Within the Bethe-Salpeter equation (on r2SCAN's bands), tetragonal Sc2Ge2O7 (P4_32_12, no. 96) (gap: G0W0) is found to have a binding energy of the lowest singlet exciton by the Bethe-Salpeter equation of 0.685 eV, a height of the first bright exciton above the lowest singlet of 0.000 meV, a separation of the lowest singlet from the first that isn't dark of 0.000 meV, a total oscillator strength of the first bright exciton of 0.36 per nm³, a best-polarised oscillator strength of the first bright exciton of 1.1 per nm³ and a height of the lowest singlet exciton above the lowest triplet of 123.6 meV.

Within HSE06, trigonal GeO2 (P321, no. 150) is found to have a volume of 9 Å³ per atom. When GeO2 (P42/mnm) is measured, the volume is 9.26 Å³/atom (diffraction).

Within r2SCAN, Dy6CdTiO12 (Cm) is found to have a density of 8.13 g/cm³ and an energy above competing phases of 45 meV/atom.

Within r2SCAN+rVV10, the (10-12) surface of Si2Te3 (P-31m) is found to have a surface energy of 0.3 J/m².

Within r2SCAN, monoclinic Zn2Ba2BrF7 (P2_1/m, no. 11) is found to have a volume of 16 Å³ per atom.

Within Boltzmann equation in r2SCAN, with Ba's mass set to 300, BaZn2N2 (I41/amd) (temperature: 300, mass of: Ba, mass: 300.0) is found to have a share of the lattice thermal conductivity that is tunnelling between modes at 300 K by the Boltzmann equation in r2SCAN, with one element's mass changed of 7.80 %, a share of the heat-carrying phonons' scattering that is by four-phonon collisions at 300 K by the Boltzmann equation in r2SCAN, with one element's mass changed of 12.8 %, a free path beyond which half of the heat is carried at 300 K by the Boltzmann equation in r2SCAN, with one element's mass changed of 14.8 nm, a lattice thermal conductivity along a at 300 K by the Boltzmann equation in r2SCAN, with one element's mass changed of 4.67 W/(m K), a lattice thermal conductivity along b at 300 K by the Boltzmann equation in r2SCAN, with one element's mass changed of 4.67 W/(m K) and a lattice thermal conductivity along c at 300 K by the Boltzmann equation in r2SCAN, with one element's mass changed of 1.77 W/(m K).

Ti4GeN3 (P63/mmc) was studied in r2SCAN+rVV10, where its density equals 5.76 g/cm³, its energy above competing phases equals 9 meV/atom, its cohesive energy equals 6.45 eV/atom and its states at Fermi level equals 0.44 per eV per atom.

Within r2SCAN+U, rhombohedral ZnNiB2O6 (R-3, no. 148) (temperature: 300) is found to have a lattice thermal conductivity along c at 300 K by the Boltzmann equation in r2SCAN+U of 10.64 W/(m K) and a rise in the lattice thermal conductivity in r2SCAN+U at 300 K with one isotope of each element of 2.6 %.

Within r2SCAN0, La2W3O12 (P-1) is found to have a calculated least direct gap of 7.24 eV, a density of 5.39 g/cm³ and an energy above competing phases of 50 meV/atom. When La2W3O12 (C2/c) is measured, the density is 6570 kg/m³.

hexagonal Hg3CrMo2B6P12 (P-62m, no. 189) was studied in HSE06, where its volume equals 15 Å³ per atom.

Within r2SCAN, harmonic, tetragonal Zn2BeNi3 (P4/mmm, no. 123) is found to have a lowest optical phonon at Γ (negative if imaginary) by r2SCAN of 121 cm⁻¹, a highest phonon at Γ without the LO shift by r2SCAN of 497 cm⁻¹, a lowest phonon among the waves that double the cell (negative if imaginary) by r2SCAN of 65 cm⁻¹, a most imaginary phonon (negative, or 0 if there is none) by r2SCAN of 0 cm⁻¹, a top of the phonon spectrum by r2SCAN of 498 cm⁻¹ and a mean phonon frequency by r2SCAN of 237 cm⁻¹.

Within r2SCAN, of the electrons alone, at long wavelengths, hexagonal BaTiO4BF (P6_3, no. 173) is found to have a birefringence of 0.048 and a refractive index of 1.842.

Within r2SCAN, tetragonal Na2KPO4 (P-42_1c, no. 114) is found to have a volume of 14 Å³ per atom.

Bi7Ga2O11 (Aem2) was studied in r2SCAN, where its formation energy equals -1.3 eV per atom.

Within HSE06, double perovskite WCa3O6 (temperature: 300) is found to have a lattice thermal conductivity in its best direction at 300 K by the Boltzmann equation in HSE06 of 2.49 W/(m K), a mean lattice thermal conductivity with one isotope of each element at 300 K by the Boltzmann equation in HSE06 of 2.39 W/(m K), a share of the heat-carrying phonons' scattering that is by four-phonon collisions at 300 K by the Boltzmann equation in HSE06 of 19.3 %, a free path beyond which half of the heat is carried at 300 K by the Boltzmann equation in HSE06 of 15.4 nm, a lattice thermal conductivity along a at 300 K by the Boltzmann equation in HSE06 of 2.34 W/(m K) and a lattice thermal conductivity along b at 300 K by the Boltzmann equation in HSE06 of 2.33 W/(m K).

tetragonal Bi2Ca5O5 (P4/mmm, no. 123) was studied in rev-vdW-DF2, where its formation energy equals -2.6 eV per atom.

Within DD-r2SCANH with spin-orbit coupling, monoclinic Cs2Te2S (Cc, no. 9) is found to have an excess of the least direct gap over the band gap by DD-r2SCANH of 0.05 eV.

Re3CN (R-3m) was studied in r2SCAN, where its shear modulus equals 256 GPa and its Young's modulus equals 636 GPa.

orthorhombic CdCsSbTe3 (Cmcm, no. 63) was studied in r2SCAN, where its shear modulus equals 13 GPa and its Young's modulus equals 31 GPa.

Within r2SCAN, trigonal ScY2Rb3Se2S4 (P-3m1, no. 164) is found to have a shear modulus of 28 GPa and a Young's modulus of 70 GPa.

monoclinic Cu7Ba5K7O12 (Cm, no. 8) was studied in r2SCAN+U, where its density equals 4.36 g/cm³ and its energy above competing phases equals 10 meV/atom.

Within r2SCAN, monoclinic V3TlO8 (P2_1/m, no. 11) is found to have a density of 4.92 g/cm³, an energy above competing phases of -5 meV/atom and a cohesive energy of 5.57 eV/atom.

Within a learned potential, on a structure that the potential relaxed and DFT didn't, orthorhombic ScGeSbTe4 (Pnma, no. 62) is found to have a volume by a learned potential, on a structure that it relaxed and DFT didn't of 30.69 Å³ per atom, a formation energy by a learned potential, on a structure that it relaxed and DFT didn't of -0.536 eV per atom and an energy above rivals by a learned potential, on a structure that it relaxed and DFT didn't of 37 meV per atom.

rhombohedral Pt3Mg2O8 (R3m, no. 160) was studied in DD-r2SCANH with spin-orbit coupling, where its excess of the least direct gap over the band gap by DD-r2SCANH equals 0.00 eV.